First-principles data

When GaInB<sub>2</sub>N<sub>4</sub> in #82 is calculated with HSE06@PBE, the computed widest gap near the Fermi level is 3.974 eV and the computed gap between filled and empty levels is 3.974 eV. We ran rSCAN on a neutral H interstitial in Mg2GeSiN4 in Pc (32-atom cell) and found that its computed widest gap near the Fermi level is 2.652 eV and its computed gap between filled and empty levels is 0.000 eV. When a neutral vacancy on the Al sublattice (V<sub>Al</sub>) (site 2 of 3) in ordered In<sub>0.5</sub>Al<sub>1.5</sub>O<sub>3</sub> in #146 (40-atom cell) is calculated with PBEsol, the computed widest gap near the Fermi level is 3.263 eV and the computed gap between filled and empty levels is 0.000 eV. When GeSi2 in C2/m is calculated with r2SCAN, the computed widest gap near the Fermi level is 0.658 eV and the computed gap between filled and empty levels is 0.658 eV. When a neutral Cd-on-Te antisite defect (Cd<sub>Te</sub>) (next to 4 Cd) in MnCd<sub>4</sub>Te<sub>5</sub> in #82 (30-atom cell) is calculated with PBE (remark: doubtful: the moment doesn't fit the electron count, so bands are partly filled on this k-mesh), the computed widest gap near the Fermi level is 0.361 eV and the computed gap between filled and empty levels is 0.000 eV. As measured, undoped MnCd4Te5 (alloy, F-43m) has a band gap of 1.72 eV (UV-visible-NIR absorption edge). When a neutral Ge-on-Hf antisite defect (Ge<sub>Hf</sub>) (site 2 of 2) in Hf<sub>2</sub>GeSiO<sub>8</sub> in #82 (24-atom cell) is calculated with PW91, the computed widest gap near the Fermi level is 2.216 eV and the computed gap between filled and empty levels is 2.216 eV. When substitutional In on the Ge site (In<sub>Ge</sub>) in AgLiBaGeSe<sub>4</sub> in #82 (1 in 4) is calculated with rev-vdW-DF2, the computed widest gap near the Fermi level is 0.923 eV and the computed gap between filled and empty levels is 0.000 eV. When a neutral C-on-Si antisite defect (C<sub>Si</sub>) (site 1 of 3) in Si<sub>6</sub>GeC<sub>5</sub> in #157 (36-atom cell) is calculated with PBE, the computed widest gap near the Fermi level is 0.817 eV and the computed gap between filled and empty levels is 0.817 eV. We ran PBE+D3(BJ) on a neutral Sb vacancy (site 2 of 4) in Sb4SSe3I4 in Pm (24-atom cell) and found that its computed widest gap near the Fermi level is 0.929 eV and its computed gap between filled and empty levels is 0.000 eV. When neutral interstitial Y (Y<sub>i</sub>) in ScYN<sub>2</sub> in #12 (32-atom cell) is calculated with vdW-DF, the computed widest gap near the Fermi level is 0.727 eV and the computed gap between filled and empty levels is 0.000 eV. When a free-standing 2D crystal of BiSbSeTe<sub>2</sub> is calculated with PBE, the computed widest gap near the Fermi level is 0.840 eV and the computed gap between filled and empty levels is 0.840 eV. We ran HSE06@PBE on a neutral In_Ga center in ordered In0.5Al0.25Ga0.25N in Pm (32-atom supercell) and found that its computed widest gap near the Fermi level is 2.075 eV and its computed gap between filled and empty levels is 2.075 eV. We ran LDA on CaZnO2 in P3m1 and found that its computed widest gap near the Fermi level is 1.479 eV and its computed gap between filled and empty levels is 1.479 eV. We ran HSE06 on substitutional H on the O site (H<sub>O</sub>) (next to 3 Ca and 3 Sr) in CaSr<sub>2</sub>O<sub>3</sub> in #164 (under -2.4% of biaxial strain in the (0001) plane ({111} on the underlying cubic axes), 1 in 12) and found that its computed widest gap near the Fermi level is 4.501 eV and its computed gap between filled and empty levels is 0.000 eV. When substitutional Hg on the Al site (Hg<sub>Al</sub>) in ordered Sc<sub>0.75</sub>Al<sub>0.25</sub>N in #166 (1 in 4) is calculated with HSE06, the computed widest gap near the Fermi level is 0.669 eV, the computed gap between filled and empty levels is 0.000 eV, the net spin moment of the cell is 0.998 μB and the largest spin moment on one atom is 0.107 μB. We ran mBJ on a neutral Ga-on-In antisite in InGaZnO4 in R3m (28-atom cell) and found that its computed widest gap near the Fermi level is 2.833 eV and its computed gap between filled and empty levels is 2.833 eV. Experimentally, undoped InGaZnO4 (phase not stated) has a band gap of 3.4 eV. We ran r2SCAN+D4 on a neutral P-on-Li antisite defect (P<sub>Li</sub>) in LiNaAsPN<sub>4</sub> in #82 (32-atom cell) and found that its computed widest gap near the Fermi level is 1.956 eV and its computed gap between filled and empty levels is 1.956 eV. When W2SSe2Te in P3m1 is calculated with HSE06, the computed widest gap near the Fermi level is 0.506 eV and the computed gap between filled and empty levels is 0.506 eV. We ran HSE06+D3(BJ)-ATM on substitutional Sn on the Ru site (Sn<sub>Ru</sub>) in RuSc<sub>2</sub>LaO<sub>6</sub> in #146 (1 in 4) and found that its computed widest gap near the Fermi level is 1.494 eV, its computed gap between filled and empty levels is 0.164 eV, its net spin moment of the cell is 2 μB and its largest spin moment on one atom is 0.441 μB. We ran HSE03 on substitutional Nb on the Ti site (Nb<sub>Ti</sub>) in titanium dioxide-II in #60 (12.5% Nb) and found that its computed widest gap near the Fermi level is 3.572 eV, its computed gap between filled and empty levels is 0.000 eV, its net spin moment of the cell is 0.997 μB and its largest spin moment on one atom is 0.255 μB. Measurements on TiO2 (Pbcn) find an optical gap of 3.18 eV (nanostructure, roughly, taken as an indirect gap, at an unstated temperature, by EELS and diffuse reflectance, on a nanocrystalline powder). We ran rSCAN on substitutional Cl on the S site (Cl<sub>S</sub>) in GaInSSe in #8 (1 in 9) and found that its computed widest gap near the Fermi level is 1.008 eV and its computed gap between filled and empty levels is 0.000 eV. When substitutional F on the O site (F<sub>O</sub>) (site 4 of 4) in ordered Hf<sub>0.5</sub>Zr<sub>0.5</sub>O<sub>2</sub> in #7 (6.25% F) is calculated with WC, the computed widest gap near the Fermi level is 3.695 eV and the computed gap between filled and empty levels is 0.000 eV. When substitutional Ga on the Ge site (Ga<sub>Ge</sub>) (site 1 of 2) in ordered Ge<sub>0.2</sub>Si<sub>0.8</sub> in #160 (16.7% Ga) is calculated with GFN1-xTB (tight binding), the computed widest gap near the Fermi level is 0.233 eV and the computed gap between filled and empty levels is 0.000 eV. Experimentally, Ge0.2Si0.8 (alloy, amorphous) has an optical gap of 1.62 eV (film, hydrogenated (a-Si1-xGex:H), glow discharge). When a free-standing 2D crystal of Sn<sub>2</sub>GeSSe<sub>5</sub> is calculated with PBEsol, the computed widest gap near the Fermi level is 0.448 eV and the computed gap between filled and empty levels is 0.448 eV.